Within DFT-r2SCAN, Ca2Pt2In (No. 15) is found to have a cell length a of 10.10 angstrom, a cell parameter along the b axis of 5.687 angstrom, a lattice constant c of 8.139 angstrom and a conventional unit cell angle β of 104.6 degrees. Experimentally, it has a = 10.043, b = 5.689, c = 8.131 Å (X-ray powder and single-crystal diffraction, on the paper's own axes).